Computed values

Calculations on Ge1 Mg2 O5 Zn2 in #160 (in the Mg2CdZn2O5 lattice) with HSEsol+SOC yield a theoretical band gap of 1.26 eV.

With r²SCAN, we obtain for In1 Ni5 Te1 in #123 a lattice parameter a of 3.731 Å, a unit-cell edge length c of 7.026 Å, a crystal density of 9.101 g/cm^3 and an average nearest-neighbour interatomic distance of 2.543 Å.

With r²SCAN, we obtain for Hg4 S3 Se3 Zn2 in #156 (-2.25% (0001) biaxial strain) (remark: without LO-TO splitting) a highest-frequency Γ mode without LO–TO splitting of 325 cm^-1.

Calculations on H1 K1 S1 in #11 with PBEsol yield a theoretical band gap of 3.21 eV.

With r2SCAN-L, we obtain for Pt1 S3 Te1 W1 in #156 (remark: doubtful: it includes the strain energy of another functional's geometry) a formation energy from the elements of -0.31 eV/atom.

With r²SCAN, we obtain for macedonite (PbTiO3) (+2% (100) biaxial strain) a cell volume per atom of 13.6 Å³ per atom. In the lab, unstrained PbTiO3 (P4mm) shows a volume of 12.67 Å³/atom (158 K, diffraction).

Calculations on BaMgSbF in P4/nmm with DSH yield a theoretical minimum vertical band gap of 2.095 eV.

With r²SCAN, we obtain for Sc2CH2 in P-3m1 (+1% biaxial strain in the (0001) plane) an average DOS within approximately ±0.2 eV of the Fermi level of 0.118 states/eV per atom, an elastic strain energy of 1.959 meV atom⁻¹ and an average of the two in-plane principal stresses (tension taken as positive) of 2.844 GPa.

With PBEsol, we obtain for Sc3FeO in Pm-3m a cell volume per atom of 15.7 Å³ per atom.

Calculations on Ag1 Cu2 Mg1 in #119 with EAM (force field) yield a C11 of 106.8 GPa, a C12 of 117.1 GPa, a C13 of 92.88 GPa, a C33 of 128.5 GPa and a C44 of 39.45 GPa.

With HSE06+D3(BJ), we obtain for CdI2-type ZrTe2 (+3% axial strain in the [11-20] direction) an average DOS within approximately ±0.2 eV of the Fermi level of 0.192 states/eV per atom, a ⟨v_F⟩ of 4.937 10⁵ m/s, an elastic strain energy of 5.761 meV atom⁻¹ and a uniaxial tensile stress (negative in compression) of 2.200 GPa.

With r²SCAN, we obtain for Mo1 Rh6 Ta1 in #187 a lattice parameter a of 5.481 Å, a unit-cell edge length c of 4.370 Å, a crystal density of 13.06 g/cm^3 and an average nearest-neighbour interatomic distance of 2.695 Å.

With PBEsol+D3(BJ), we obtain for SiSe2 in I-42d a formation energy from the elements of -0.37 eV/atom. In the lab, SiSe2 (phase not stated) shows a formation enthalpy of -177.6 kJ/mol (single crystal, 298.15 K, fluorine combustion calorimetry).

Calculations on Hf1 Pd1 Zn4 in #191 with OFR2 (remark: doubtful: it includes the strain energy of another functional's geometry) yield a formation energy from the elements of -0.32 eV/atom.

Calculations on Bi1 Ca4 Cl1 Te2 in #139 with BLYP (remark: doubtful: it includes the strain energy of another functional's geometry) yield a formation energy from the elements of -1.61 eV/atom.

Calculations on B1 Ni1 in #63 (-3% axial strain in the [010] direction) with HSE06 yield a cell volume per atom of 7.7 Å³ per atom. Experimentally, unstrained B1 Ni1 (Cmcm) has a volume of 8.02 Å³/atom (diffraction).